Computed values

Task: estimate the MACE-MPA-0 (machine-learned potential) result for monoclinic Ta2NiSi2 [C2/m, #12].
Answer: V/N 14.0 Å^3/atom

Q: What does DFT (PBEsol) give for orthorhombic ZrFe4SiGe [Cmmm, #65]?
A: The V/N is 12.6 Å^3/atom.

Task: estimate the rVV10 result for MgZnBi [C2/m].
Answer: V/N 25.2 Å^3/atom

Task: estimate the DFT (r2SCAN) result for monoclinic Ba5Mg4In4 [C2/m, #12].
Answer: V/N 35.3 Å^3/atom

Task: estimate the rev-vdW-DF2 result for triclinic SrPb2O2Br2 [P-1, #2].
Answer: V/N 25.8 Å^3/atom

Task: estimate the MS1 result for monoclinic Ca2LaInSeS3 [Pm, #6].
Answer: V/N 26.7 Å^3/atom

Q: What does DFT (r2SCAN) give for monoclinic InAl3AsSb3 [Pm, #6]?
A: The V/N is 29.1 Å^3/atom.

Q: What does DFT (r2SCAN) give for La2Os4GaCu3C2 [I4mm]?
A: The V/N is 15.6 Å^3/atom.

Task: estimate the rVV10 result for monoclinic PbSnS2 [P21/c, #14].
Answer: V/N 26.7 Å^3/atom

Q: What does HSE06+D3 give for HfZr2TiS8 [P2]?
A: The V/N is 22.2 Å^3/atom.

Q: What does MACE-MPA-0 (machine-learned potential) give for monoclinic YPdGe2 [P21/m, #11]?
A: The V/N is 19.9 Å^3/atom.

Q: What does r2SCAN+D3(BJ) give for orthorhombic Li4CuNCl2 [Immm, #71]?
A: The V/N is 15.1 Å^3/atom.

Q: What does optB88-vdW give for cubic InGa3Se4 [Pm-3m, #221]?
A: The V/N is 23.0 Å^3/atom.

Q: What does DFT (PBEsol) give for monoclinic Cs2Ga2As2O [C2/m, #12]?
A: The V/N is 25.8 Å^3/atom.

As measured, ZrMn6Ge6 (P6/mmm) has a volume of 14.27 Å³/atom (diffraction).
Task: estimate the DFT (r2SCAN) result for hexagonal ZrMn6Ge6 [P6/mmm, #191].
Answer: V/N 14.2 Å^3/atom

Q: What does DFT (r2SCAN) give for rhombohedral Ta12Cr [R-3m, #166]?
A: The V/N is 18.1 Å^3/atom.